Simulation summary

According to optB88-vdW, CuZnSb [No. 63] has a theoretical VBM–CBM gap of 0.0 eV.
According to DFT-HSE06, Mo4Ni3 [No. 191] has a theoretical VBM–CBM gap of 0.0 eV.
At the DFT-HSE06 level, Hf2TiCoV4Ge4 [Amm2] shows a theoretical VBM–CBM gap of 0.0 eV.
According to r2SCANh, MgYNS [No. 123] has a theoretical VBM–CBM gap of 1.8 eV.
According to N12, Co3Ni [Pm-3m] has a theoretical VBM–CBM gap of 0.0 eV.
At the DFT-HSE06 level, LuSc3In4 [No. 139] shows a theoretical VBM–CBM gap of 0.0 eV.
At the DFT (LDA) level, MgZnGe2O6 [No. 15] shows a theoretical VBM–CBM gap of 2.5 eV.
According to DD-RSH-CAM, AgCd2AlTe4 [No. 121] (+1.5% (001) biaxial strain) has a theoretical VBM–CBM gap of 1.9 eV.
As measured, NiO (R-3m) has a band gap of 3.5 eV (4 K, optical reflectivity). According to BLYP, NiO [No. 166] has a theoretical VBM–CBM gap of 0.9 eV.
According to MS2, LiZrIrSi [No. 216] has a theoretical VBM–CBM gap of 1.5 eV.
According to DFT-HSE06, Ti4CN3 [No. 10] has a theoretical VBM–CBM gap of 0.0 eV.
According to DFT-PBEsol, Ba3GaO [No. 221] has a theoretical VBM–CBM gap of 0.0 eV.
As measured, SiSe2 (phase not stated) has a band gap of 2.4 eV. At the DD-PBE0 level, SiSe2 [No. 182] shows a theoretical VBM–CBM gap of 1.1 eV.
In experiments on unstrained Ga2SeTe2 (defect zincblende with ordered vacancy planes, F-43m), the band gap is 1.22 eV (optical transmission and reflectance). According to DFT-HSE06, Ga2SeTe2 [No. 44] ((001) plane strained biaxially by +3%, remaining dimensions unchanged) has a theoretical VBM–CBM gap of 1.8 eV.
According to DFT-PBEsol, ZrVNb2N4 [No. 25] has a theoretical VBM–CBM gap of 0.0 eV.
According to evGW@r2SCAN, ordered SrSe0.8Te0.2 [No. 71] has a theoretical VBM–CBM gap of 3.6 eV.
According to r2SCAN+D3(BJ), K2CdGeS4 [No. 5] has a theoretical VBM–CBM gap of 2.8 eV.
At the SG4 level, ZrAgGa2 [No. 123] (at 1.5 gigapascals) shows a theoretical VBM–CBM gap of 0.0 eV.
According to SCAN, LiTaRuSi [F-43m] has a theoretical VBM–CBM gap of 0.7 eV.
Experiment gives GaTe0.5Se0.5 (alloy, monoclinic, C2/m) a band gap of 1.8 eV (nanostructure, photoluminescence). According to BEEF-vdW, ordered GaTe0.5Se0.5 [No. 166] (shear strain of +4.5% between the [11-20] and [1-100] directions) has a theoretical VBM–CBM gap of 0.0 eV.
According to DFT (LDA), HfSn3Zr4C2 [Fmmm] has a theoretical VBM–CBM gap of 0.0 eV.
At the mBEEF level, TiNbC [No. 8] shows a theoretical VBM–CBM gap of 0.0 eV.
According to DFT-PBEsol, SnFe3Ge2 [P6/mmm] (-1% uniaxial strain along [11-20]) has a theoretical VBM–CBM gap of 0.0 eV.
At the vdW-DF-cx level, MgInAlO4 [No. 160] (under uniaxial strain of +1% in the [0001] direction) shows a theoretical VBM–CBM gap of 2.6 eV.